First-principles data

Experimentally, unstrained ThO2 (Fm-3m) has a density of 9.86 g/cm³ (298 K). Experimentally, unstrained ThO2 (fluorite, Fm-3m) has a = 5.6 Å (298 K). Within r2SCAN meta-GGA, ThO$_{2}$ (Fm$\bar{3}$m, cubic) (uniaxial strain ε = -1.5% along [111]) is found to have a lattice parameter a of 5.594 Å, a calculated density of 10.02 g/cm3, an average nearest-neighbor distance ⟨d$_{NN}$⟩ of 2.396 Å, a d$_{min}$(Th–first shell) of 2.396 Å, a longest center-to-vertex distance in the Th coordination polyhedron of 2.431 Å and a mean ε$_{trans}$ of 0.509 %. Within r2SCAN meta-GGA, RbK4AuSb2 (R-3m) is found to have a lattice parameter a of 5.970 Å, a unit cell dimension c of 29.08 Å, a calculated density of 3.787 g/cm3 and an average nearest-neighbor distance ⟨d$_{NN}$⟩ of 3.237 Å. ordered Cd$_{0.25}$Zn$_{0.75}$Se$_{0.75}$Te$_{0.25}$ (Cm, monoclinic) (uniaxial strain ε = +3% along [001]) was studied in HSE06 hybrid DFT, where its lattice parameter a equals 15.59 Å, its cell parameter along the b axis equals 4.119 Å, its unit cell dimension c equals 7.467 Å, its calculated density equals 5.307 g/cm3, its average nearest-neighbor distance ⟨d$_{NN}$⟩ equals 2.540 Å and its d$_{min}$(Te–first shell) equals 2.620 Å. Within r2SCAN meta-GGA, BaSrScNbO6 (Cm) (+1% biaxial strain in the (001) plane) is found to have a lattice parameter a of 10.08 Å, a cell parameter along the b axis of 5.828 Å, a unit cell dimension c of 5.773 Å, a calculated density of 5.537 g/cm3, an average nearest-neighbor distance ⟨d$_{NN}$⟩ of 2.147 Å and a d$_{min}$(Sr–first shell) of 2.642 Å. Experiment gives FeCr2S4 (C2/m) a = 12.84, b = 3.44, c = 5.94 Å (X-ray diffraction, on the paper's own axes). Experiment gives FeCr2S4 (Cr3S4 type, C2/m) at ambient pressure a density of 4.19 g/cm³. FeCr2S4 (C2/m) (at 12 GPa) was studied in r2SCAN meta-GGA, where its lattice parameter a equals 11.29 Å, its cell parameter along the b axis equals 3.084 Å, its unit cell dimension c equals 5.560 Å, its calculated density equals 5.461 g/cm3, its average nearest-neighbor distance ⟨d$_{NN}$⟩ equals 2.211 Å and its d$_{min}$(Fe–first shell) equals 2.202 Å. Experimentally, NbTlOBr4 (C2) has a = 13.049, b = 4.027, c = 7.706 Å (crystal structure determination, on the paper's own axes). Within r²SCAN+rVV10, NbTlOBr$_{4}$ (C2, monoclinic) (under 2 GPa) is found to have a lattice parameter a of 12.53 Å, a cell parameter along the b axis of 3.924 Å, a unit cell dimension c of 7.505 Å, a calculated density of 5.987 g/cm3, an average nearest-neighbor distance ⟨d$_{NN}$⟩ of 2.426 Å and a d$_{min}$(Nb–first shell) of 1.777 Å. Within r2SCAN meta-GGA, Rh$_{3}$AsP (I2$_{1}$2$_{1}$2$_{1}$, orthorhombic) (under biaxial strain of +2.4% in the (100) plane) is found to have a lattice parameter a of 4.696 Å, a cell parameter along the b axis of 4.937 Å, a unit cell dimension c of 12.90 Å, a calculated density of 9.205 g/cm3, an average nearest-neighbor distance ⟨d$_{NN}$⟩ of 2.386 Å and a d$_{min}$(P–first shell) of 2.337 Å. Al$_{3}$P$_{2}$As (P3m1, trigonal) (under biaxial strain of +0.75% in the (0001) plane) was studied in r2SCAN meta-GGA, where its lattice parameter a equals 3.946 Å, its unit cell dimension c equals 9.561 Å, its calculated density equals 2.805 g/cm3, its average nearest-neighbor distance ⟨d$_{NN}$⟩ equals 2.386 Å, its d$_{min}$(Al–first shell) equals 2.370 Å and its longest center-to-vertex distance in the Al coordination polyhedron equals 2.454 Å. Within r²SCAN+D3(BJ), Lu$_{2}$YF$_{3}$Br$_{6}$ (C2/m, monoclinic) (uniaxial strain ε = +1% along [001]) is found to have a lattice parameter a of 5.830 Å, a cell parameter along the b axis of 12.90 Å, a unit cell dimension c of 9.192 Å, a calculated density of 4.860 g/cm3, an average nearest-neighbor distance ⟨d$_{NN}$⟩ of 2.438 Å and a d$_{min}$(F–first shell) of 2.118 Å. Within r2SCAN meta-GGA, CoRh$_{2}$Mo$_{3}$ (P$\bar{6}$m2, hexagonal) (under 8 GPa) is found to have a lattice parameter a of 2.705 Å, a unit cell dimension c of 12.96 Å, a calculated density of 11.18 g/cm3, an average nearest-neighbor distance ⟨d$_{NN}$⟩ of 2.644 Å, a d$_{min}$(Rh–first shell) of 2.703 Å and a longest center-to-vertex distance in the Rh coordination polyhedron of 2.708 Å. ordered Ta$_{0.2}$Nb$_{0.8}$ (I4/m, tetragonal) was studied in r2SCAN meta-GGA, where its lattice parameter a equals 7.387 Å, its unit cell dimension c equals 3.303 Å, its calculated density equals 10.18 g/cm3, its average nearest-neighbor distance ⟨d$_{NN}$⟩ equals 2.840 Å and its mean bond length at the Nb site for 8-fold coordination equals 2.858 Å. Experiment gives AlAgSe2 (chalcopyrite, I-42d) a density of 5.07 g/cm³ (X-ray). AlAgSe$_{2}$ (P4$_{2}$/m, tetragonal) was studied in r2SCAN meta-GGA, where its lattice parameter a equals 6.257 Å, its unit cell dimension c equals 6.117 Å, its calculated density equals 4.061 g/cm3 and its average nearest-neighbor distance ⟨d$_{NN}$⟩ equals 2.436 Å. Within DFT (PBEsol), CuBOSe (Cc, monoclinic) (under 3 GPa) is found to have a lattice parameter a of 6.672 Å, a cell parameter along the b axis of 8.335 Å, a unit cell dimension c of 4.264 Å, a calculated density of 5.759 g/cm3, an average nearest-neighbor distance ⟨d$_{NN}$⟩ of 1.800 Å and a d$_{min}$(B–first shell) of 1.405 Å. Within r²SCAN+D3(BJ), GaAuTe$_{2}$ (P1, triclinic) (under biaxial strain of -0.5% in the (001) plane) is found to have a lattice parameter a of 4.317 Å, a cell parameter along the b axis of 7.461 Å, a unit cell dimension c of 8.185 Å, a calculated density of 7.407 g/cm3, an average nearest-neighbor distance ⟨d$_{NN}$⟩ of 2.574 Å and a d$_{min}$(Au–first shell) of 2.502 Å. Within r2SCAN meta-GGA, Mg3ZnO4 (Pm-3m) is found to have a lattice parameter a of 4.218 Å, a calculated density of 4.475 g/cm3, an average nearest-neighbor distance ⟨d$_{NN}$⟩ of 2.109 Å, a d$_{min}$(Zn–first shell) of 2.109 Å and a longest center-to-vertex distance in the Zn coordination polyhedron of 2.109 Å. RhMnCaP$_{2}$ (I$\bar{4}$m2, tetragonal) was studied in r2SCAN meta-GGA, where its lattice parameter a equals 3.954 Å, its unit cell dimension c equals 9.855 Å, its calculated density equals 5.601 g/cm3, its average nearest-neighbor distance ⟨d$_{NN}$⟩ equals 2.445 Å and its mean bond length at the P site for 5-fold coordination equals 2.355 Å. LaRu2Ga2 (I4/mmm) was studied in r2SCAN meta-GGA, where its lattice parameter a equals 4.464 Å, its unit cell dimension c equals 9.445 Å, its calculated density equals 8.478 g/cm3 and its average nearest-neighbor distance ⟨d$_{NN}$⟩ equals 2.623 Å. Within r2SCAN meta-GGA, Li5HF4 (R-3m) (+2% biaxial strain in the (0001) plane) is found to have a lattice parameter a of 2.879 Å, a unit cell dimension c of 34.47 Å, a calculated density of 2.248 g/cm3, an average nearest-neighbor distance ⟨d$_{NN}$⟩ of 2.019 Å, a d$_{min}$(F–first shell) of 2.016 Å and a longest center-to-vertex distance in the F coordination polyhedron of 2.017 Å. Within r2SCAN meta-GGA, AlLaCa$_{2}$O (P4/mmm, tetragonal) is found to have a lattice parameter a of 4.823 Å, a unit cell dimension c of 5.074 Å, a calculated density of 3.687 g/cm3, an average nearest-neighbor distance ⟨d$_{NN}$⟩ of 2.636 Å and a mean bond length at the Al site for 12-fold coordination of 3.470 Å. ordered Ti$_{2}$Sn$_{0.5}$Ge$_{0.5}$AsTe$_{2}$ (I$\bar{4}$2m, tetragonal) was studied in r²SCAN+D3(BJ), where its lattice parameter a equals 5.459 Å, its unit cell dimension c equals 16.17 Å, its calculated density equals 7.187 g/cm3, its average nearest-neighbor distance ⟨d$_{NN}$⟩ equals 2.785 Å, its d$_{min}$(Ti–first shell) equals 2.732 Å and its longest center-to-vertex distance in the Ti coordination polyhedron equals 3.048 Å. BaGeSi (P$\bar{6}$m2, hexagonal) was studied in r2SCAN meta-GGA, where its lattice parameter a equals 4.326 Å, its unit cell dimension c equals 4.975 Å, its calculated density equals 4.903 g/cm3 and its average nearest-neighbor distance ⟨d$_{NN}$⟩ equals 2.840 Å. Cd2Zn3SeTe4 (R3m) was studied in r2SCAN meta-GGA, where its lattice parameter a equals 4.383 Å, its unit cell dimension c equals 53.94 Å, its calculated density equals 5.609 g/cm3 and its average nearest-neighbor distance ⟨d$_{NN}$⟩ equals 2.651 Å. Co$_{3}$IrTa$_{2}$ (R$\bar{3}$m, rhombohedral) was studied in r2SCAN meta-GGA (remark: doubtful: the cells may be in different spin or electronic states, so their differences needn't come from the stated change), where its lattice parameter a equals 4.714 Å and its unit cell dimension c equals 12.79 Å. Within r2SCAN meta-GGA, ordered BeZn$_{0.5}$Hg$_{0.5}$S$_{2}$ (P$\bar{4}$2m, tetragonal) (under biaxial strain of -1% in the (001) plane) is found to have a lattice parameter a of 5.146 Å, a unit cell dimension c of 5.452 Å, a calculated density of 4.742 g/cm3, an average nearest-neighbor distance ⟨d$_{NN}$⟩ of 2.215 Å, a d$_{min}$(Zn–first shell) of 2.346 Å and a longest center-to-vertex distance in the Zn coordination polyhedron of 2.346 Å.